Computed values

1. CoTa<sub>7</sub> (Pm-3): HSE06 ΔH<sub>f</sub> 0.08 eV atom⁻¹
2. AgAsF4 (Pmn21): AM05 (remark: doubtful) hole effective mass (harmonic mean over directions) 4.342 m_e
3. CdCu4In (F-43m): PET-OMat-S (machine-learned potential) polycrystalline P-wave velocity 4.112 km s⁻¹, transverse elastic wave velocity in the polycrystal 2.038 km s⁻¹, Θ<sub>D</sub> (elastic) 276.4 K
4. PtV<sub>3</sub>N (Pm-3m): r2SCAN isotropic Poisson ratio (VRH) 0.302, polycrystalline P-wave velocity 6.544 km s⁻¹, transverse elastic wave velocity in the polycrystal 3.482 km s⁻¹, Θ<sub>D</sub> (elastic) 506.6 K
5. ordered CdSe<sub>0.5</sub>S<sub>0.5</sub> (Pmc2<sub>1</sub>): rSCAN hole effective mass (harmonic mean over directions) 0.343 m_e, optical transition energy (median) 5.566 eV
6. C4H8I4Sn (P-421c), at 3 GPa: HSE06+D3(BJ) volume per atom 15.5 Å3/atom [lab value: C4H8I4Sn (P-421c) at ambient pressure: volume 19.25 Å³/atom (298 K, diffraction)]
7. HfRb<sub>4</sub>Se<sub>4</sub> (I-42m), +1.5% biaxial strain parallel to (001): RS-DDH calculated energy gap 4.23 eV
8. Fe<sub>2</sub>ThSi<sub>2</sub> (I4/mmm): r2SCAN cell parameter a 4.033 Å, lattice parameter c 9.565 Å, calculated density 8.538 g/cm³, average nearest-neighbor distance 2.443 Å, smallest first-neighbour distance of iron 2.272 Å, largest Fe–ligand distance in the first coordination shell 2.272 Å [lab value: a = 4.038, c = 9.82 Å (diffraction)]
9. Sr5CaHg4 (P4/mmm): PET-OMat-S (machine-learned potential) ΔH<sub>f</sub> -0.44 eV atom⁻¹
10. Ta5Mo2 (C2/m): MACE-MPA-0 (machine-learned potential) Hill shear modulus 66.89 GPa, polycrystalline Young's modulus (Hill) 183.7 GPa, isotropic Poisson ratio (VRH) 0.373, polycrystalline P-wave velocity 4.705 km s⁻¹, transverse elastic wave velocity in the polycrystal 2.114 km s⁻¹, Θ<sub>D</sub> (elastic) 274.1 K
11. SnSrS<sub>3</sub> (Pm-3m): r2SCAN ΔH<sub>f</sub> -0.99 eV atom⁻¹
12. Sn<sub>2</sub>CuLu (P4/nmm): PET-OMAD-S (machine-learned potential) volume per atom 20.8 Å3/atom